[PET-OMat-S (machine-learned potential)] Sr₄MoFe₃O₁₂ (P4/mmm, no. 123), +3% uniaxial strain along [100]: volume per atom = 12.6 Å3/atom
[GGA-PBEsol] MnFe3 (R-3m): volume per atom = 10.7 Å3/atom
[GGA-PBE] TaNb₅N₆ (R32, no. 155): volume per atom = 10.9 Å3/atom
[r2SCAN+D3(BJ)] tin(IV) fluoride (I4/mmm, no. 139): volume per atom = 12.8 Å3/atom; vs expt.: volume = 13.01 Å³/atom (diffraction)
[MACE-MPA-0+D3(BJ) (machine-learned potential)] α-Sr3P2O8 (R-3m), +2% uniaxial strain along [11-20]: volume per atom = 13.0 Å3/atom; vs expt.: unstrained Sr3P2O8 (R-3m): volume = 12.76 Å³/atom (300 K, diffraction)
[GGA-PBE] thallium calcium chloride (Pm3̄m, no. 221): volume per atom = 31.4 Å3/atom
[PET-MAD-S 1.6 (machine-learned potential)] PtRhAl₄ (P4/mmm, no. 123): volume per atom = 17.0 Å3/atom
[rev-vdW-DF2] CuGe2SnTe5 (P3m1): volume per atom = 26.8 Å3/atom